Calculated properties

| Crystal | Symmetry | Case | Functional | Computed band gap [eV] | observed |
|---|---|---|---|---|---|
| LuZn3PAs2 | P-6m2 | - | DFT (PBE) | 0.79 | - |
| BeBrCl | Pbam | -1% uniaxial strain along [001] | PBE+D3(BJ) | 5.65 | - |
| Hf₃Se₄Te₂ | P-3m1, #164 | - | DFT-LDA | 0.00 | - |
| rock-salt silver chloride | - | ε_biax = -1% in the (001) plane | HSE06@PBE | 2.26 | unstrained AgCl (Fm-3m): band gap = 3.2 eV (indirect) |
| MnP-type vanadium arsenide | Pnma, #62 | - | DFT (PBEsol) | 0.00 | band gap = 0 eV (metallic, no gap) |
| ordered MoSe₁.₅Te₀.₅ | P3m1, #156 | P3m1 ordering, 24% unlike pairs | HSE06@PBE | 1.00 | MoSe1.5Te0.5 (alloy, P63/mmc): optical gap = 1.42 eV (1 layer, photoluminescence peak) |
| ordered Mg₀.₆₂₅Cd₀.₃₇₅S | P222, #16 | - | HSE06 hybrid DFT | 3.53 | - |
| rock-salt BaTe | Fm-3m | -3% uniaxial strain along [111] | PBE+D3 | 1.26 | - |
| HfIn₂MgO₆ | P-3m1, #164 | - | GW (G0W0 from PBEsol) | 2.81 | - |
| VAlO3 | R3c | no spin | PBE+U | 0.00 | - |
| B1 cesium chloride | - | [110] axis strained uniaxially by -1% | revPBE+D3 | 5.00 | unstrained CsCl (Pm-3m): band gap = 8.3 eV |
| Sn₂Cu₂AgNi₃ | Pmm2, #25 | - | revPBE | 0.00 | - |
| AlInAsSb | R3m, #160 | ε_biax = -3.6% in the (0001) plane | PBE0 | 1.22 | - |
| W₃Ti₂NbN₆ | P3m1, #156 | - | RPBE | 0.00 | - |
| C | R-3m | -2% biaxial strain in the (0001) plane | HSE06 hybrid DFT | 0.00 | unstrained C (diamond II, Fd-3m): band gap = 5.47 eV |
| Ti₃Se₂O₄ | C2, #5 | - | DFT-LDA | 1.28 | - |
| In3P2As | P63mc | - | PBE0@PBE | 1.77 | - |
| cesium tin(IV) iodide | Fm-3m, #225 | ε_biax = -0.75% in the (001) plane | DFT-LDA | 0.00 | - |
| In6AlP3Sb4 | R3m | at 1 GPa | DFT (PBEsol) | 0.00 | - |
| gamma-indium sulfide | P-3m1, #164 | (0001) plane strained biaxially by +2%, remaining dimensions unchanged | GW (G0W0 from LDA) | 1.22 | In2S3 (γ, P-3m1): optical gap = 1.88 eV (300 K, As-doped, absorption) |
| ordered Ga₀.₅Al₀.₅As | P3m1, #156 | - | GW (G0W0 from PBE) | 1.52 | - |
| Mo₂BiTlO₆ | Pmm2, #25 | ε_biax = +1.5% in the (100) plane | r2SCAN+rVV10 | 0.00 | - |
| Os₂P₂NCl | Pc, #7 | - | PW91 | 0.22 | - |
| Zn₃Ag₃Au₂ | P4mm, #99 | at the lattice parameters of Au₂Ag₃Cu₃ | DFT-LDA | 0.00 | - |
| half-Heusler NiScSb | - | - | GW (G0W0 from PBEsol) | 0.62 | band gap = 0.38 eV (Arrhenius fit of resistivity) |
| ordered Sc₀.₅Al₀.₅N | P4/mmm, #123 | (100) plane strained biaxially by +2.4%, remaining dimensions unchanged | revPBE | 0.80 | - |
| CdMgGeSiO₆ | R3, #146 | - | r2SCAN meta-GGA | 3.84 | - |
| hawleyite (cadmium sulfide) | - | [001] axis strained uniaxially by -3% | B3LYP | 2.31 | unstrained CdS (sphalerite, F-43m): band gap = 2.42 eV (298 K) |
| Pt3Se4Te2 | P-3m1 | P-3m1 order with 67% unlike pairs | r2SCAN+rVV10 | 0.00 | - |
| ScSb3Se2Te4 | - | sheet, +1.2% uniaxial strain in its plane, at right angles to a shortest lattice vector | HSE06 hybrid DFT | 1.22 | - |
| zinc metastannate | C2/m, #12 | under +2.25% shear between [100] and [010] | DFT (PBE) | 0.63 | ZnSnO3 (phase not stated): band gap = 3.5 eV (1e+20 carriers per cm³) |
| ordered Zr₀.₄Ti₀.₆N | R-3m, #166 | (0001) plane strained biaxially by +1%, remaining dimensions unchanged | DFT (PBE) | 0.00 | - |